- D019 Mn3Ge: HSEsol energy of formation -0.1 eV/atom
- ZrSe3 [P21/m, No. 11], r2SCAN+rVV10 optimized structure: G0W0 and the Wannier-Mott model, for the lowest exciton, which may be dark or indirect (remark: estimated for the indirect exciton, with the direct one at 1.50 eV, and with the binding by the Wannier–Mott model) calculated optical gap 1.24 eV; vs experiment: optical gap = 1.25 eV (ZrSe3 type)
- K2ReH9 [P-62m]: r2SCAN cohesive energy 2.85 eV per atom
- FeSiO3 [Pbca]: revPBE+D3 (remark: D3 may have made this false; it relaxed far from the starting structure) energy of formation -2.0 eV/atom; vs experiment: formation enthalpy = -1194 kJ/mol, or -2.4752 eV/atom (ferrosilite, 298 K)
- EuCd2P2 [P-3m1, No. 164]: HSE06 net moment 1.4 μB/atom; vs experiment: saturation moment per atom = 1.38 μB (trigonal CaAl2Si2-type, 1.8 K, magnetometry)
- SrO2 [I4/mmm, No. 139]: PBE+D3 lattice constant a 3.540 Å, lattice constant c 6.707 Å; vs experiment: a = 3.56, c = 6.56 Å (C11 type)
- A15 Nb3Al [Pm-3n, No. 223]: r²SCAN-L lattice constant a 5.185 Å; vs experiment: a = 5.187 Å (Cr3Si type, as cast)
- InP: vdW-DF3-opt2 TO phonon at Γ 291 cm⁻¹; vs experiment: zone-centre TO phonon = 9.11 THz (cubic)
- orthorhombic BaH2: vdW-DF-cx lattice constant a 6.680 Å, lattice constant b 4.117 Å, lattice constant c 7.766 Å; vs experiment: a = 6.81, b = 4.168, c = 7.87 Å (powder X-ray diffraction, on the paper's own axes)
- YNiSi3 [Cmmm, No. 65]: PBE0 energy of formation -0.7 eV/atom
- Cs2HfF6 [P-3m1]: r²SCAN0 (remark: the highest polar mode's) TO phonon at Γ 481 cm⁻¹
- spinel HgIn2S4: HSE06+D3 calculated band gap 1.7 eV; vs experiment: band gap = 2.0 eV (spinel, 300 K, direct, optical)
- CdCl2 [R-3m, No. 166], r2SCAN+rVV10 optimized structure: RPA cohesive energy 2.43 eV per atom; vs experiment: cohesive energy = 2.57 eV per atom (heats of formation)
- KYbSiS4 [P21]: vdW-DF2 (remark: in its own antiferromagnetic order) net moment 0.0 μB/atom
- GdN [Fm-3m, No. 225]: vdW-DF2 energy of formation -1.7 eV/atom; vs experiment: formation enthalpy = -331 kJ/mol (rock salt)
- Heusler Ni2MnSn [Fm-3m]: r²SCAN0 energy of formation -0.2 eV/atom; vs experiment: formation enthalpy = -119 kJ/mol (give or take 0.03, by high-temperature direct reaction calorimetry)
- Mg2Pb [Fm-3m, No. 225], r²SCAN-relaxed geometry: r²SCAN0 calculated least direct gap 1.48 eV
- defect chalcopyrite ZnIn2Te4, r2SCAN+rVV10 optimized structure: G₀W₀@r²SCAN calculated least direct gap 1.94 eV; vs experiment: smallest direct gap = 1.87 eV (reflectivity)
- RuB2-type OsB2: r²SCAN+rVV10 isotropic shear modulus 182 GPa, isotropic Young's modulus 462 GPa, isotropic Poisson's ratio 0.266, elastic constant C11 578 GPa, elastic constant C12 183 GPa, elastic constant C13 130 GPa; vs experiment: Young's modulus = 410 GPa
- chalcopyrite ZnSiAs2: PBEsol volume 21 Å³/atom
- ZrI3 [Pmmn, No. 59]: r²SCAN+rVV10 calculated band gap 0.3 eV
- B2 YRh [Pm-3m]: HSEsol volume 19 Å³/atom; vs experiment: volume = 19.77 Å³/atom (diffraction)
- tetragonal spinel Mn3O4: vdW-DF2 volume 12 Å³/atom; vs experiment: volume = 11.25 Å³/atom (295 K, diffraction)
- YAuGe [P63mc]: r²SCAN0 lattice constant a 4.415 Å, lattice constant c 7.336 Å; vs experiment: a = 4.406, c = 7.301 Å (single crystal, 295 K, single-crystal X-ray diffraction)
- LaNi12B6 [Cmc21, No. 36]: vdW-DF2 lattice constant a 9.823 Å, lattice constant b 7.593 Å, lattice constant c 11.370 Å; vs experiment: a = 9.598, b = 7.414, c = 11.075 Å (diffraction, on the paper's own axes)
- hedenbergite (CaFeSi2O6): revPBE static permittivity 11; vs experiment: static permittivity = 8.99 (hedenbergite, diopside type)
- Tl2S [R3]: r2SCAN cohesive energy 2.81 eV per atom; vs experiment: Tl2S (R-3): cohesive energy = 2.52 eV per atom (heats of formation)
- half-Heusler TiNiSn: r2SCAN energy of formation -0.6 eV/atom
- D8m Cr5Si3: r2SCAN (remark: in its own antiferromagnetic order) net moment 0.0 μB/atom
- MnB4 [P21/c, No. 14]: optB86b-vdW net moment 0.0 μB/atom
- wolframite-type MgWO4, r²SCAN-relaxed geometry: B3LYP calculated least direct gap 5.24 eV; vs experiment: band gap = 4.06 eV (wolframite, direct, optical absorption)
- Heusler Pd2MnSn: PBE0 volume 17 Å³/atom; vs experiment: volume = 16.25 Å³/atom (diffraction)